Calculated properties

Crystal; Symmetry; Functional; Elastic stiffness constant C33 [GPa]; Elastic stiffness constant C44 [GPa]; Elastic stiffness constant C66 [GPa]; measured
SrGeO₃; Pm-3m; r2SCAN+D4; 339; 166; 166; -
alpha-CsCl; -; HSEsol; 38.5; 9.2; 9.2; C44 = 8.17 GPa (single crystal, 286 K)
TbIG (Tb₃Fe₅O₁₂); -; HSE06+D3; 287; 79.6; 79.6; -
L12 NbRh₃; -; SCAN; 450; 202; 202; -
diamond cubic Si; Fd-3m; optB88-vdW; 153; 76.3; 76.3; C33 = 166.1 GPa (single crystal, sample axes, axes 1 and 2 not cube axes, laser ultrasonics group velocity), C44 = 80 GPa (cubic, single crystal, 298 K, adiabatic)
NbSe₃; P2₁/m; AM05; 79.0; 31.0; 4.8; -
hexagonal InN; -; r2SCAN+D3; 230; 50.5; 56.3; InN (P63mc): C33 = 265 GPa (film, grazing-incidence inelastic x-ray scattering), C44 = 55 GPa (film, grazing-incidence inelastic x-ray scattering), C66 = 58 GPa (film, grazing-incidence inelastic x-ray scattering)
Ti₂GeC MAX phase; -; r2SCAN+rVV10; 321; 129; 113; -
rock-salt RbI; Fm-3m; DFT (r2SCAN); 27.6; 3.0; 3.0; C44 = 2.778 GPa
zircon ErVO₄; -; RPBE; 280; 43.2; 21.4; C33 = 313 GPa (Brillouin scattering), C44 = 50.1 GPa (Brillouin scattering), C66 = 17.7 GPa (Brillouin scattering)
LiCrGe₂O₆; P2₁/c; DFT (PBE); 149; 55.2; 62.2; -
skutterudite LaRu₄P₁₂; -; hybrid DFT (HSE06); 332; 118; 118; -
Er; P6₃/mmc; RPBE; 83.1; 27.4; 27.5; C33 = 84.7 GPa (295 K, measured values compiled by Hearmon), C44 = 27.4 GPa (295 K, measured values compiled by Hearmon)
C15 YAl₂; -; vdW-DF3-opt2; 178; 57.9; 57.9; -
BeAlSiO4(OH); P21/c; PBE+D3; 304; 102; 76.7; -
TlCl; Pm-3m; MS2; 46.2; 10.0; 10.0; C44 = 7.6 GPa (single crystal)
xenotime-type LuPO₄; -; vdW-DF-cx; 379; 82.6; 22.2; C33 = 382 GPa (Brillouin scattering), C44 = 84.6 GPa (Brillouin scattering), C66 = 21.7 GPa (Brillouin scattering)
theta-CuAl2; I4/mcm; AM05; 211; 29.9; 53.0; -
Cr3Si-type Mo₃Si; -; r2SCAN+D3; 518; 125; 125; C44 = 130 GPa (single crystal, nanoindentation)
CuInTe2; I-42d; MS2; 67.5; 29.1; 29.6; -
Pb; Fm-3m; PBE+D3; 53.8; 20.3; 20.3; C44 = 14.4 GPa (fcc, single crystal, 298 K)
CsMnBr₃; P6₃/mmc; AM05; 33.4; 1.8; 6.3; C33 = 39.3 GPa (single crystal, 298 K, ultrasonic phase comparison), C44 = 2.9 GPa (single crystal, 298 K, ultrasonic phase comparison)
B1 HfC; -; hybrid DFT (HSE06); 533; 195; 195; C44 = 180 GPa
sphalerite (ZnS); -; hybrid DFT (HSE06); 103; 48.5; 48.5; C44 = 46.2 GPa (cubic ZnS structure)
B2 CsI; -; BEEF-vdW; 19.8; 4.2; 4.2; C44 = 6.29 GPa (CsCl type, single crystal, 298 K)
Mo₂BC; Cmcm; LAK; 567; 170; 176; -
Cs₂HgCl₄; Pnma; r2SCAN+D3; 13.2; 1.8; 1.4; -
BaMnF4; Cmc21; DFT (PBE); 67.9; 15.7; 19.2; -
Na₂Mg(CO₃)₂; R-3; revTPSS; 91.0; 22.0; 63.7; -
zincblende InAs; -; revTPSS; 74.6; 33.8; 33.8; C44 = 39.5 GPa (293 K)
natalyite (NaVSi₂O₆); -; r2SCAN0; 308; 74.8; 106; -
Ta₂AlC MAX phase; -; optB86b-vdW; 334; 156; 113; -